DFT results

Q: What does DFT-PBE give for orthorhombic HfSi (space group Cmmm)?
A: The V/N is 17.7 Å³ per atom.
In the lab, HfSi (Pnma) shows a volume of 16.97 Å³/atom (diffraction).

Q: What does DFT-PBEsol give for trigonal Cs2CuAlCl6 (space group P-3m1)?
A: The Voigt–Reuss–Hill shear modulus is 6.88 GPa, the Hill-averaged Young's modulus is 18.10 GPa, the elastic stiffness constant C11 is 30.10 GPa, the elastic stiffness constant C12 is 10.39 GPa and the elastic stiffness constant C13 is 5.68 GPa.

Task: estimate the DFT (LDA) result for rhombohedral Hg5S3Se2 (space group R3m).
Answer: min. optical phonon freq. at Γ (imag. as negative) 17.35 cm-1

Task: estimate the DFT-PBEsol result for defect chalcopyrite CdAl2Se4.
Answer: lattice constant a 5.743 Å, lattice parameter c 10.74 Å, ρ_calc 4.522 g/cc, mean distance to the closest neighbouring atom 2.440 Å, distance from selenium to the closest atom in its first coordination shell 2.406 Å and longest Se–X distance (X = first-shell neighbor) 2.639 Å
Experimentally, CdAl2Se4 (I-4) has a = 5.735 Å (tetragonal, chalcopyrite type) and a density of 4.54 g/cm³ (defect chalcopyrite).

Task: estimate the DFT-PBEsol result for hexagonal Nb2MoN3 (space group P-6m2) (+1.5% uniaxial strain along [1-100]).
Answer: computed E_gap 0.00 eV

Q: What does DFT-PBEsol give for rhombohedral Y2O3 (space group R-3c)?
A: The ρ_calc is 5.253 g/cc, the mean distance to the closest neighbouring atom is 2.224 Å, the lattice constant a is 5.753 Å, the lattice parameter c is 14.94 Å and the mean bond length between the Y site and its 6 nearest neighbours is 2.279 Å.
Experimentally, Y2O3 (cubic, Ia-3) has a density of 5.03 g/cm³ (theoretical density).

Task: estimate the TPSS result for a 2D sheet of As4S3Se3.
Answer: computed E_gap 0.81 eV

Q: What does DFT-PBE give for hexagonal AuCNS (space group P63mc)?
A: The min. optical phonon freq. at Γ (imag. as negative) is -72.52 cm-1.

Task: estimate the LAK result for HfZrGe2 (space group Pmmn).
Answer: computed E_gap 0.00 eV

Q: What does DFT-r2SCAN give for tetragonal Sr2HfTiO6 (space group P4/mmm)?
A: The formation energy per atom is -3.52 eV per atom.

Q: What does MACE-MPA-0 (machine-learned potential) give for Zn3SeTe2 (space group P3m1)?
A: The V/N is 27.8 Å³ per atom.

Task: estimate the GFN1-xTB (tight binding) result for rhombohedral CoNiSi4 (space group R-3m) (+3% biaxial strain in the (0001) plane).
Answer: V/N 14.7 Å³ per atom

Q: What does MACE-MPA-0 (machine-learned potential) give for monoclinic Cd3ZnO4 (space group C2/m)?
A: The energy per atom referenced to the C2/m atomic arrangement is 0.000 meV atom⁻¹.

Q: What does MACE-MPA-0 (machine-learned potential) give for HfTiN2 (space group P4/mmm) (on the lattice of HfZrN2) (remark: without LO-TO splitting)?
A: The top zone-centre optical mode is 380 cm-1.

Q: What does DFT-PBEsol give for Ge3Hf3N8 (space group P-6) (+1% biaxial strain in the (0001) plane)?
A: The V/N is 14.8 Å³ per atom.

Q: What does DFT-PBEsol give for rhombohedral CsCdCl3 (space group R3m) (on the lattice of CsGeCl3)?
A: The mean distance to the closest neighbouring atom is 2.858 Å and the mean bond length between the Cd site and its 3 nearest neighbours is 2.641 Å.

Task: estimate the DFT-PBEsol result for hexagonal VSe (space group P63/mmc) (remark: not the ground state).
Answer: V/N 16.7 Å³ per atom
As measured, it has a volume of 16.59 Å³/atom (diffraction).

Q: What does DFT (LDA) give for orthorhombic Hf3MoN4 (space group Cmmm)?
A: The DOS within ~0.2 eV of E_F is 0.269 states/eV per atom.

Task: estimate the DFT-PBE result for Cd2SSe (space group P3m1).
Answer: lattice constant a 4.291 Å, lattice parameter c 7.007 Å, ρ_calc 4.992 g/cc and mean distance to the closest neighbouring atom 2.600 Å

Task: estimate the DFT (LDA) result for In4Te2SeS (space group P3m1) (-4.5% biaxial strain in the (0001) plane) (remark: doubtful: the gap is so narrow that the bands may be inverted).
Answer: m_h* (harmonic average over directions) 0.238 m₀

Q: What does PET-OMAD-S (machine-learned potential) give for rhombohedral InBN2 (space group R3m)?
A: The V/N is 10.5 Å³ per atom.

Q: What does DFT (LDA) give for trigonal In2Ga2SSe3 (space group P3m1) (+2.4% biaxial strain in the (0001) plane)?
A: The E_strained − E_unstrained is 8.479 meV atom⁻¹ and the avg. in-plane stress (+ = tension) is 2.205 GPa.

Task: estimate the DFT-PBE result for monoclinic PtP2SnSe6 (space group C2) (+0.5% uniaxial strain along [001]).
Answer: m_h* (harmonic average over directions) 1.991 m₀

Q: What does GFN1-xTB (tight binding) give for orthorhombic SnMo3S8 (space group Imm2) (remark: doubtful: it relaxed to a cell whose proportions differ from the given one's by over 8%)?
A: The computed E_gap is 0.00 eV.